According to PBEsol, ordered Hf0.25Zr0.5Ti0.25O2 (P-42m, tetragonal) ((100)-plane biaxial strain: -0.5%) has a static permittivity of 31.1.
According to HSE06, In5GaP5Sb (Pmm2) has a mean electron mass of 0.07 m_e.
According to PBEsol, In2 S1 Te2 (Imm2, orthorhombic) has an energy of formation of -0.33 eV/atom.
According to PBEsol, CaF2 (Fm-3m) has a mean electronic relative permittivity of 2.324, a long-wavelength refractive index (mean over directions) of 1.524 and a birefringence (extraordinary less ordinary index) of 0.000. Experiment gives it an electronic permittivity of 2.05 (fluorite, 300 K, FT-IR reflectivity and transmittance with Lorentz fit) and a refractive index of 1.434 (average index). Experiment gives CaF2 (Fm-3m) a size of the birefringence of 0.0025 (evaporated film, from columnar microstructure, optic axis normal to film).